| Crystal | Symmetry | Case | Functional | Remark | Result | measured |
|---|---|---|---|---|---|---|
| In3AlNAs3 | #8 | - | r2SCAN+D3(BJ)-ATM | - | E_form -0.30 eV/atom | - |
| La4Se3O4 | #38 | - | HISS | - | calculated direct band gap 2.405 eV | band gap 1.89 eV (diffuse reflectance) |
| Cs2RbTlPd2S4 | Cm | +1.12% shear strain between [001] and [010] | DD-RSH-CAM | - | calculated VBM–CBM gap 2.73 eV | - |
| Ba2F5 | #72 | - | PET-MAD-S 1.6 (machine-learned potential) | - | E_form -3.58 eV/atom | - |
| OsSi4P4 | P1 | +1.5% uniaxial strain along [010] | r2SCAN | - | maximum first-shell bond length around phosphorus 2.475 angstrom; average lateral strain -0.329 % | - |
| body-centered cubic elemental tantalum | - | ε_biax = -1.5% in the (111) plane, all other strains zero | PBEsol | - | bulk resistivity at room temperature 11.3 μΩ cm | unstrained Ta (Im-3m): resistivity 13.1 μΩ cm (polycrystal, 293 K, handbook value) |
| Sr2AgAuO4 | #12 | - | PBEsol | - | Hill shear modulus 35.30 GPa; modulus of elasticity (Hill average) 93.63 GPa; frequency of the highest optical mode at Γ in the computed cell 556.8 cm^-1; energy of mixing ΔE_mix (reference states: SrAuO2 and SrAgO2, both in space group C2/m) 22.59 meV per atom; Poisson's ratio (Voigt–Reuss–Hill average) 0.326; polycrystalline longitudinal sound velocity 4.308 km s⁻¹ | - |
| HgGaAlTe4 | I-4 | - | PBEsol | - | calculated VBM–CBM gap 1.12 eV | - |
| K2SrSnTe4 | I-42m | - | PBEsol | - | E_form -0.91 eV/atom | - |
| pyrochlore scandium pyrosilicate | #227 | P = 8 GPa | MS0 | - | mean atomic volume 8.9 Å³ per atom | Sc2Si2O7 (C2/m) at ambient pressure: volume 11.47 Å³/atom (diffraction) |
| Zr2As | #139 | - | r2SCAN | - | D(E) averaged from about 0.2 eV below to about 0.2 eV above E_F 0.580 states/eV per atom | - |
| CsPtO6I | #149 | - | r2SCAN+D3(BJ)-ATM | - | calculated direct band gap 2.583 eV | - |
| Ta3W5 | #119 | - | PBEsol | - | D(E) averaged from about 0.2 eV below to about 0.2 eV above E_F 0.420 states/eV per atom; Hill shear modulus 116.0 GPa; modulus of elasticity (Hill average) 305.7 GPa; elastic stiffness c11 428.6 GPa; elastic stiffness c12 218.2 GPa; elastic stiffness c13 192.2 GPa | - |
| Ga5Al2SbAs6 | #160 | uniaxial strain ε = +1% along [11-20] | HSE06 | - | calculated direct band gap 0.493 eV; strain energy per atom 0.908 meV per atom; uniaxial stress (+ tensile, − compressive) 1.202 GPa | - |
| Pb2Hg2Se3Te | #156 | - | r2SCAN+rVV10 | - | average electron effective mass 0.17 m₀ | - |
| MgCN2 | R-3m | - | r2SCAN | doubtful: two programs disagree under PBEsol | mean κ_lat (T = 300 K) 28.08 W/(m K); average κ_L at room temperature (isotopically pure) 29.18 W/(m K) | - |